r²SCAN+D4 predicts that Bi11 Sb1 (space group Pm) has an exfoliation energy of 22.3 meV/Å².
r2SCAN meta-GGA predicts that Ag2 As1 B3 S8 (space group P-4) has a formation energy of -0.26 eV per atom.
r2SCAN meta-GGA predicts that Be1 O4 Sc1 Y1 (space group Pnma) has a formation energy of -3.55 eV per atom.
PBEsol+DMFT at 600 K, paramagnetic gives S1 V1 (space group P6₃/mmc) (double counting: following, kelvin: 600) a paramagnet's gap by DMFT of 0.3 eV, a paramagnet's largest lasting local moment along one axis by DMFT of 2.8 μB and a largest instantaneous local moment along one axis by DMFT of 2.94 μB.
r2SCAN meta-GGA predicts that Cu1 F6 Sr2 (space group I4/mmm) has a volume of 13.4 Å³ per atom. Measurements on Cu1 F6 Sr2 (Cmce) find a volume of 14.88 Å³/atom (diffraction).
r2SCAN meta-GGA predicts that Ca1 N2 Ta1 (space group R-3m) has a volume of 12.0 Å³ per atom.
r²SCAN+D4 gives AuTeI (space group P21/c) a density of 7.46 g/cm³ and an energy above competing phases of -38 meV/atom.
r2SCAN meta-GGA predicts that Cu1 Ga3 La1 (space group I4mm) has a net magnetic moment of 0.00 μB per atom.
r²SCAN+U predicts that Fe2 Ni3 O6 (space group C2/m) has a formation energy of -1.38 eV per atom.
r2SCAN meta-GGA gives Ge1 Ir1 Yb1 (space group P4/nmm) a density of 12.48 g/cm³, an energy above competing phases of 61 meV/atom, a cohesive energy of 5.16 eV/atom and a states at Fermi level of 0.77 per eV per atom.
r2SCAN meta-GGA gives Li1 S2 Tb1 (space group R-3m) a volume of 20.6 Å³ per atom.
HSE06 hybrid DFT predicts that F6 Li1 Rb2 Tl1 (space group Fm-3m) has a net magnetic moment of 0.00 μB per atom.